First-principles data

r²SCAN predicts that trigonal ordered Sn1.5Ge0.5C (No. 156) has a density of 6.314 g/cm³, a mean distance to the nearest neighbour of 2.266 Å, a lattice constant a of 3.793 Å, a lattice constant c of 9.558 Å and a mean distance from the Sn site to its first shell of neighbours of 2.265 Å.
r²SCAN gives cadmoselite (cadmium(II) selenide) (started as Cmc21) a density of 5.492 g/cm³, a mean distance to the nearest neighbour of 2.657 Å, a lattice constant a of 4.343 Å, a lattice constant c of 7.084 Å and a shortest distance from Cd to another atom of 2.657 Å. As measured, CdSe (P63mc) has a density of 5.66 g/cm³ and a = 6.05 Å.
PBEsol predicts that rhombohedral Zr2NC (No. 166) has a density of 7.051 g/cm³, a mean distance to the nearest neighbour of 2.304 Å, a lattice constant a of 3.261 Å, a lattice constant c of 15.99 Å and a mean distance from the C site to its 6 nearest neighbours of 2.301 Å.
PBEsol gives TaWMoC3 (R3) a density of 12.98 g/cm³, a mean distance to the nearest neighbour of 2.197 Å, a lattice constant a of 5.084 Å, a lattice constant c of 8.513 Å and a mean distance from the C site to its 6 nearest neighbours of 2.210 Å.
PBEsol gives rhombohedral ordered Ba0.5Sr0.5FI (No. 166) a density of 4.527 g/cm³, a mean distance to the nearest neighbour of 2.949 Å, a lattice constant a of 4.261 Å, a lattice constant c of 36.16 Å and a mean distance from the I site to its 7 nearest neighbours of 3.643 Å.
PBE gives TaBGe2 (R3m) a density of 8.594 g/cm³, a mean distance to the nearest neighbour of 2.205 Å, a lattice constant a of 3.075 Å, a lattice constant c of 23.86 Å and a mean distance from the Ta site to its 4 nearest neighbours of 2.739 Å.
PBE predicts that α-plumbous fluoride (No. 62) has a density of 7.998 g/cm³, a mean distance to the nearest neighbour of 2.441 Å, a lattice constant a of 6.580 Å, a lattice constant b of 3.950 Å, a lattice constant c of 7.834 Å and a mean distance from the Pb site to its 7 nearest neighbours of 2.570 Å. Experimentally, it has a density of 8.24 g/cm³ (α, orthorhombic) and a = 6.447, b = 3.902, c = 7.651 Å (cotunnite (alpha), powder, 300 K, Pnma setting, x-ray diffraction, on the paper's own axes).
PBE predicts that rock salt chromium(III) nitride (remark: not the ground state) has a density of 6.145 g/cm³, a mean distance to the nearest neighbour of 2.074 Å, a lattice constant a of 4.148 Å and a mean distance from the Cr site to its 6 nearest neighbours of 2.074 Å. When it is measured, the density is 6.1 g/cm³ (NaCl type, X-ray density, X-ray powder diffraction) and a = 4.15 Å (cubic, 298 K).
PBE gives trigonal MoNbN2 (No. 164) a density of 8.597 g/cm³, a mean distance to the nearest neighbour of 2.201 Å, a lattice constant a of 5.792 Å, a lattice constant c of 5.767 Å and a mean distance from the Nb site to its 6 nearest neighbours of 2.213 Å.
LDA predicts that monoclinic AlGa2P3 (No. 8) (Cm order with 44% unlike pairs) has a density of 3.634 g/cm³, a mean distance to the nearest neighbour of 2.339 Å, a lattice constant a of 12.68 Å, a lattice constant b of 3.824 Å, a lattice constant c of 10.81 Å and a β of the conventional cell of 115.2 °.
PBE predicts that orthorhombic Sn3Si2C3 (No. 38) has a density of 5.020 g/cm³, a mean distance to the nearest neighbour of 2.007 Å, a lattice constant a of 3.432 Å, a lattice constant b of 6.206 Å, a lattice constant c of 13.92 Å and a mean distance from the Sn site to its 2 nearest neighbours of 2.274 Å.
PBEsol predicts that orthorhombic ordered Mg0.6Zn0.4S (No. 71) has a density of 3.605 g/cm³, a mean distance to the nearest neighbour of 2.530 Å, a lattice constant a of 3.620 Å, a lattice constant b of 5.123 Å, a lattice constant c of 18.08 Å and a mean distance from the S site to its 6 nearest neighbours of 2.560 Å.